When CdTe (P63mc) is measured, the band gap is 1.47 eV (film, UV-Vis absorption). Within HSE06@PBE, wurtzite CdTe (P63mc) is found to have a calculated E_g of 1.49 eV. Within PBE, MgLa2TiO6 (P21/c) (+3% uniaxial strain along [100]) is found to have a longest O bond length in the first coordination shell of 2.129 Å and an average transverse strain of -0.879 %. ordered Na₀.₅Li₀.₅Mn₂S₄ (F4̄3m) (at 15 GPa) was studied in PBE, where its net magnetic moment μ equals 0.71 Bohr magnetons per atom. ordered Sn₀.₅Ge₀.₃Si₀.₂ (Cm) was studied in GFN1-xTB (tight binding) (remark: without LO-TO splitting), where its maximum zone-center phonon frequency (no LO-TO splitting) equals 369 1/cm. Within MACE-MPA-0 (machine-learned potential), AgCoAsCl (R3m) is found to have an E_f of -0.14 eV atom⁻¹. Within LDA, W₁₂Pt₂AgAl (P2/m) (remark: doubtful: it includes the strain energy of another functional's geometry) is found to have an E_f of 0.13 eV atom⁻¹. ordered W₀.₄Mo₀.₆ (C2/m) (+1.5% uniaxial strain along [100]) was studied in PBE, where its density of states within about 0.2 eV of the Fermi energy equals 0.548 states/eV per atom. HfPtSe4 (C2/m) (-1.6% biaxial strain in the (100) plane) was studied in LDA, where its volume equals 21.9 Å^3/atom. Within rVV10, Ge₂Al₂O₅ (P3̄m1) is found to have a volume of 11.4 Å^3/atom. cubic cesium germanium triiodide (Pm3̄m) was studied in r2SCAN (remark: doubtful), where its energy relative to the P4/mbm phase equals 9.37 meV atom⁻¹. Within B3LYP, AgLaNb₂O₇ (I4̄m2) (at 2.5 GPa) is found to have a calculated direct band gap of 2.522 eV. Within r2SCAN, Mg₄Hg₃O₇ (R3̄m) (remark: doubtful: it includes the strain energy of another functional's geometry) is found to have an E_f of -1.71 eV atom⁻¹. Within PBEsol, HfAl (P-6m2) is found to have a density of states within about 0.2 eV of the Fermi energy of 1.094 states/eV per atom and a mean Fermi speed of 3.773 10⁵ m/s. Within rigid-ion Morse (force field), MgZnSiGeO6 (R3) is found to have a volume of 9.5 Å^3/atom. Within mBJ, Sc₃YAl₂N₆ (Pmm2) is found to have a hole eff. mass (directional harmonic avg.) of 0.449 m_0. LiBO2 (P21/c) (-1.5% biaxial strain in the (001) plane) was studied in PBEsol (remark: doubtful), where its hole eff. mass (directional harmonic avg.) equals 2.006 m_0.